Within BEEF-vdW, orthorhombic ZnAs is found to have a volume of 21 Å³ per atom. As measured, ZnAs (Pbca) has a volume of 19.46 Å³/atom (100 K, diffraction).
Al6BeO10 (P21/c) was studied in r2SCAN+D4, where its volume equals 9 Å³ per atom.
Within PBEsol, Mn3B4 (Immm) is found to have a volume of 8 Å³ per atom. In experiments on Mn3B4 (Immm), the volume is 8.24 Å³/atom (diffraction).
NbSe3 (P21/m) was studied in vdW-DF-cx, where its volume equals 21 Å³ per atom. Experiment gives it a volume of 21.30 Å³/atom (diffraction).
rock-salt SrTe (Fm-3m) was studied in RPBE, where its volume equals 40 Å³ per atom.
Within r2SCAN0, rutile FeF2 (P42/mnm) is found to have a volume of 12 Å³ per atom. Measurements on it find a volume of 12.16 Å³/atom (diffraction).
CoP3 (Im-3) was studied in B3LYP, where its volume equals 15 Å³ per atom. In experiments on CoP3 (Im-3), the volume is 14.33 Å³/atom (diffraction).
Heusler SnMnPd2 was studied in r2SCAN+D4, where its volume equals 16 Å³ per atom. In experiments on it, the volume is 16.25 Å³/atom (diffraction).
Within vdW-DF3-opt2, TeCl4 (C2/c) is found to have a volume of 29 Å³ per atom. In experiments on it, the volume is 29.59 Å³/atom (173 K, diffraction).
Within r²SCAN, RbSb (P212121) is found to have a volume of 43 Å³ per atom. When it is measured, the volume is 42.17 Å³/atom (diffraction).
tetragonal Mo5Si3 (I4/mcm) was studied in r2SCAN+D3, where its volume equals 14 Å³ per atom. When Mo5Si3 (I4/mcm) is measured, the volume is 14.17 Å³/atom (diffraction).
hexagonal PbPt was studied in PBE0, where its volume equals 22 Å³ per atom. As measured, it has a volume of 21.49 Å³/atom (diffraction).
Within vdW-DF2, Nb3Au (Pm-3n) is found to have a volume of 19 Å³ per atom. When Nb3Au (Pm-3n) is measured, the volume is 17.56 Å³/atom (diffraction).
Within r2SCAN+D4, monoclinic Li2ZrO3 (C2/c) is found to have a volume of 10 Å³ per atom.
MnP-type PtGe was studied in r2SCAN+D3, where its volume equals 16 Å³ per atom. In experiments on PtGe (Pnma), the volume is 16.08 Å³/atom (diffraction).
double perovskite WZnBa2O6 was studied in PBE+D3, where its volume equals 13 Å³ per atom. In the lab, WZnBa2O6 (Fm-3m) shows a volume of 13.37 Å³/atom (diffraction).
K2MgC2O6 (R-3m) was studied in LDA, where its volume equals 11 Å³ per atom.
Within PBE+D3, melilite-type CdSr2Ge2OS6 is found to have a volume of 24 Å³ per atom.
Within vdW-DF3-opt2, Fe2Ca2O5 (Pnma) is found to have a volume of 12 Å³ per atom. As measured, it has a volume of 12.40 Å³/atom (diffraction).
Within r²SCAN, CdI2-type TiCl2 (P-3m1) (remark: it relaxed far from the starting structure) is found to have a volume of 50 Å³ per atom.
Sn2Ir (Fm-3m) was studied in r2SCANh, where its volume equals 21 Å³ per atom. Experiment gives it a volume of 21.22 Å³/atom (diffraction).
Within RPBE, α-Ta5Si3 (I4/mcm) is found to have a volume of 16 Å³ per atom. In experiments on it, the volume is 15.76 Å³/atom (diffraction).
CdEuGeS4 (Ama2) was studied in r2SCAN+rVV10, where its volume equals 23 Å³ per atom.
Within B3LYP, Cr3B4 (Immm) is found to have a volume of 9 Å³ per atom. In experiments on it, the volume is 8.20 Å³/atom (diffraction).
orthorhombic Mo2C was studied in r2SCAN+rVV10, where its volume equals 12 Å³ per atom.
Within B3LYP, malayaite (SnCaSiO5) is found to have a volume of 13 Å³ per atom. Experiment gives it a volume of 12.16 Å³/atom (diffraction).
CsCl-type AlCo was studied in B3LYP, where its volume equals 12 Å³ per atom.
Within revTPSS, defect chalcopyrite ZnGa2Se4 (I-4) is found to have a volume of 24 Å³ per atom.
Within PBE, CaCu5-type Ni5La is found to have a volume of 14 Å³ per atom. When it is measured, the volume is 14.46 Å³/atom (diffraction).
Ni2NbSn (Fm-3m) was studied in vdW-DF3-opt2, where its volume equals 15 Å³ per atom. Experimentally, it has a volume of 14.58 Å³/atom (diffraction).
In2Ba2Se5 (Pbca) was studied in PBE, where its volume equals 32 Å³ per atom. As measured, it has a volume of 30.57 Å³/atom (diffraction).
Within LAK, BSb (F-43m) is found to have a volume of 19 Å³ per atom.